Computed values

HfZrO4 (space group Pc) by PBEsol → cell volume per atom 11.1 Å3/atom
Ge2N2O (space group Cmc21) by r2SCAN → cell volume per atom 13.8 Å3/atom [lab value: volume 13.68 Å³/atom (diffraction)]
orthorhombic Al2CuCo (space group Cmme) by MACE-MPA-0 (machine-learned potential) → cell volume per atom 12.4 Å3/atom
cubic AuSb2 (space group Pa-3) by PBEsol → cell volume per atom 24.8 Å3/atom [lab value: volume 24.60 Å³/atom (diffraction)]
monoclinic ordered MoSe1.5Te0.5 (space group Cm) by PET-OMat-S+D3(BJ) (machine-learned potential) → cell volume per atom 21.0 Å3/atom
Cd2SeTe (space group P3m1) by PBEsol → cell volume per atom 31.1 Å3/atom
triclinic ordered Hf0.5Zr0.5TiN2O (space group P1) by SevenNet-l3i5 (machine-learned potential) → cell volume per atom 11.8 Å3/atom
In4P3As (space group Amm2) by PBEsol → cell volume per atom 25.9 Å3/atom
B1 LiF by rSCAN → cell volume per atom 8.1 Å3/atom [lab value: volume 8.17 Å³/atom (diffraction)]
tetragonal NiRuHf2 (space group P4/mmm) by PBEsol → cell volume per atom 16.1 Å3/atom
tetragonal BiNaS2 (space group I4_1/amd) by LDA → cell volume per atom 22.2 Å3/atom
tetragonal Au3IrAgPt (space group P4mm) by LDA → cell volume per atom 15.8 Å3/atom